1. tetragonal TaAs [No. 109], ε_biax = -0.75% in the (001) plane: LDA (remark: without LO-TO splitting) highest zone-center phonon 268 cm⁻¹; vs measured: unstrained TaAs (non-centrosymmetric body-centred tetragonal, I41md): highest zone-centre phonon = 260.9 cm⁻¹ (single crystal, 300 K, polarized Raman scattering)
2. AlN, ε_biax = +2% in the (0001) plane: GGA-PBE (remark: without LO-TO splitting) highest zone-center phonon 693 cm⁻¹; vs measured: AlN (F-43m): highest zone-centre phonon = 646 cm⁻¹ (film, infrared spectroscopic ellipsometry)
3. ThB12 [Fm-3m]: SevenNet-l3i5 (machine-learned potential) (remark: without LO-TO splitting) highest zone-center phonon 903 cm⁻¹
4. HfZr3S8 [P-4m2]: LDA (remark: without LO-TO splitting) highest zone-center phonon 377 cm⁻¹